Cr2VNb2N5 (space group P1), Cm order / MACE-MPA-0 (machine-learned potential) / ΔE vs. C2/m order -44.97 meV atom⁻¹
cubic RhAl₂ (space group Fm3̄m) / rMS-RPBEl / volume 16.7 Å^3/atom
orthorhombic Co₆PdNi₅ (space group Immm) / MACE-MPA-0 (machine-learned potential) (remark: without LO-TO splitting) / highest Γ-point phonon frequency 247 cm-1
tetragonal Mn₅Fe₂Pd₇ (space group P4/mmm), on the lattice of Mn5Fe2Ni7 / DFT-HSE06 / D(E) averaged from about 0.4 eV below to about 0.4 eV above E_F 0.345 states/eV per atom / spin polarisation in the vicinity of the Fermi level -41.61 % / largest local spin magnetic moment μ_spin 4.254 μ_B
RbMgCrF6 (space group P312) / DFT (LDA) (remark: doubtful: it includes the strain energy of another functional's geometry) / formation enthalpy -3.16 eV/atom
Cr3Mo3Sn2 (space group R-3) / DFT-HSE06 / formation enthalpy 0.63 eV/atom
wurtzite InSb, +2.4% uniaxial strain along [0001] / PET-MAD-S 1.6 (machine-learned potential) / volume 35.4 Å^3/atom [experiment: unstrained InSb (F-43m): volume = 34.12 Å³/atom (diffraction)]
beta-GaSe, +2% uniaxial strain along [11-20], other dimensions held / rev-vdW-DF2 / E_strained − E_unstrained 2.456 meV atom⁻¹ / axial stress under uniaxial loading (tensile positive) 1.683 GPa